First-principles data

## VTaO4 (Cmmm, No. 65), at 5 GPa
PW91 results
density of states within about 0.2 eV of the Fermi level: 0.531 states/eV per atom
spin polarisation near the Fermi level: 95.31 %
largest spin moment on one atom: 1.753 μB

## Hg2PCl (R3m, No. 160), on the lattice of Hg2AsCl
PBE results
density of states within about 0.2 eV of the Fermi level: 0.120 states/eV per atom

## CrNbN2 (R-3m)
revPBE results
density of states within about 0.2 eV of the Fermi level: 0.502 states/eV per atom
mean Fermi velocity: 4.694 10⁵ m/s
spin polarisation near the Fermi level: 16.99 %
largest spin moment on one atom: 1.944 μB

## HfWO4 (P4/mmm, No. 123), -1.5% uniaxial strain along [001]
PBE results
density of states within about 0.2 eV of the Fermi level: 0.614 states/eV per atom

## PbSi3C2Ge2 (P3m1)
PBE results
density of states within about 0.2 eV of the Fermi level: 0.211 states/eV per atom

## Ti2TaMo3 (Cmmm)
PBEsol results
density of states within about 0.2 eV of the Fermi level: 1.083 states/eV per atom

## Y4GaSb (R-3m)
LAK results
density of states within about 0.2 eV of the Fermi level: 0.765 states/eV per atom

## NbMoSe2Te2, sheet
PBE results
density of states within about 0.2 eV of the Fermi level: 0.826 states/eV per atom

## PbSiGe2 (P-4m2, No. 115)
PBE results
density of states within about 0.2 eV of the Fermi level: 0.100 states/eV per atom
shear modulus (Hill average): 29.83 GPa
Young's modulus (Hill average): 74.52 GPa
elastic constant C11: 92.85 GPa
elastic constant C12: 23.37 GPa
elastic constant C13: 33.63 GPa

## ZrNbN2 (I41/amd)
PBE results
density of states within about 0.2 eV of the Fermi level: 0.452 states/eV per atom

## YPt5 (P6/mmm, No. 191)
PBE results
density of states within about 0.2 eV of the Fermi level: 0.679 states/eV per atom

## InBN2 (P-6m2, No. 187), on the lattice of GaBN2
rev-vdW-DF2 results
density of states within about 0.2 eV of the Fermi level: 0.304 states/eV per atom
mean Fermi velocity: 2.895 10⁵ m/s

## TaNb2N3 (Immm, No. 71)
r2SCAN+rVV10 results
density of states within about 0.2 eV of the Fermi level: 0.445 states/eV per atom

## Mn3Al (Fm-3m, No. 225)
MS2 results
remark: not the ground state
density of states within about 0.2 eV of the Fermi level: 0.537 states/eV per atom
mean Fermi velocity: 2.699 10⁵ m/s
spin polarisation near the Fermi level: -99.99 %
largest spin moment on one atom: 1.784 μB

## TiPtSiGe (Pmc21), +4.5% biaxial strain in the (001) plane
PBE results
density of states within about 0.2 eV of the Fermi level: 0.581 states/eV per atom
energy relative to the unstrained cell: 26.34 meV/atom
mean in-plane stress, positive in tension: 5.737 GPa

## BaPbH6 (R-3m)
PBEsol results
remark: doubtful
density of states within about 0.2 eV of the Fermi level: 0.033 states/eV per atom

## WSiC2 (P3m1, No. 156), +2.25% biaxial strain in the (0001) plane
LDA (VWN) results
density of states within about 0.2 eV of the Fermi level: 0.251 states/eV per atom
mean Fermi velocity: 4.605 10⁵ m/s

## ZrSnSe3Te, two-dimensional crystal, -1.5% biaxial strain in its plane
PBE results
density of states within about 0.2 eV of the Fermi level: 0.166 states/eV per atom

## CdLiBi (P4/nmm, No. 129)
rev-vdW-DF2 results
density of states within about 0.2 eV of the Fermi level: 0.386 states/eV per atom

## hcp Ir
WC results
density of states within about 0.2 eV of the Fermi level: 1.181 states/eV per atom

## Ge2Au2Te5 (P-3m1, No. 164), -0.8% uniaxial strain along [1-100]
rev-vdW-DF2 results
remark: doubtful
density of states within about 0.2 eV of the Fermi level: 0.407 states/eV per atom

## W4VN5 (I4/m, No. 87), on the lattice of Nb4VN5
LDA results
density of states within about 0.2 eV of the Fermi level: 0.596 states/eV per atom
spin polarisation near the Fermi level: 50.10 %
largest spin moment on one atom: 1.630 μB

## MnCoAgSn (F-43m, No. 216), +0.8% uniaxial strain along [111]
LDA results
density of states within about 0.2 eV of the Fermi level: 0.811 states/eV per atom
mean Fermi velocity: 3.483 10⁵ m/s
spin polarisation near the Fermi level: -29.66 %
largest spin moment on one atom: 3.266 μB
energy relative to the unstrained cell: 0.335 meV/atom
uniaxial stress, positive in tension: 0.871 GPa

## PtSnSe4 (P-3m1, No. 164)
PBE+D3(BJ) results
density of states within about 0.2 eV of the Fermi level: 0.177 states/eV per atom
Drude plasma energy (mean over directions): 1.617 eV
Drude plasma energy (in the basal plane): 1.563 eV
resistivity times mean free path, ρλ (mean over directions): 84.70 10⁻¹⁶ Ω m²
resistivity times mean free path, ρλ (in the basal plane): 92.95 10⁻¹⁶ Ω m²
resistivity times mean free path, ρλ (along c): 71.92 10⁻¹⁶ Ω m²

## Pd6GeSi2 (P-6, No. 174), -1% uniaxial strain along [0001]
PBE+SOC results
remark: doubtful: the k-mesh, or the interpolation on it, may be too coarse
density of states within about 0.2 eV of the Fermi level: 0.214 states/eV per atom

## TiCoAl2 (P4/mmm)
RPBE results
density of states within about 0.2 eV of the Fermi level: 0.786 states/eV per atom
mean Fermi velocity: 3.092 10⁵ m/s

## Laves phase CsBi2 (Fd-3m), on the lattice of RbBi2
WC results
remark: doubtful: the k-mesh, or the interpolation on it, may be too coarse
density of states within about 0.2 eV of the Fermi level: 0.729 states/eV per atom

## Cr2GaC MAX phase, +3% uniaxial strain along [1-100], other dimensions held
PW91 results
density of states within about 0.2 eV of the Fermi level: 0.906 states/eV per atom

## PtNi (R-3m, No. 166)
LDA results
density of states within about 0.2 eV of the Fermi level: 1.582 states/eV per atom
mean Fermi velocity: 3.237 10⁵ m/s
spin polarisation near the Fermi level: -58.42 %
largest spin moment on one atom: 0.748 μB
expt.: Ni0.5Pt0.5 (alloy, Fm-3m): ordered moment 0.28 μB (for Ni, magnetic diffuse neutron scattering)

## GdRh5 (P6/mmm)
PBE+U results
remark: doubtful
density of states within about 0.2 eV of the Fermi level: 1.221 states/eV per atom
spin polarisation near the Fermi level: -2.56 %

## Th2Ge (I4/mcm)
PBEsol results
density of states within about 0.2 eV of the Fermi level: 0.731 states/eV per atom

## Pd2Ni2GeSi3 (Pm, No. 6)
r2SCAN results
density of states within about 0.2 eV of the Fermi level: 0.317 states/eV per atom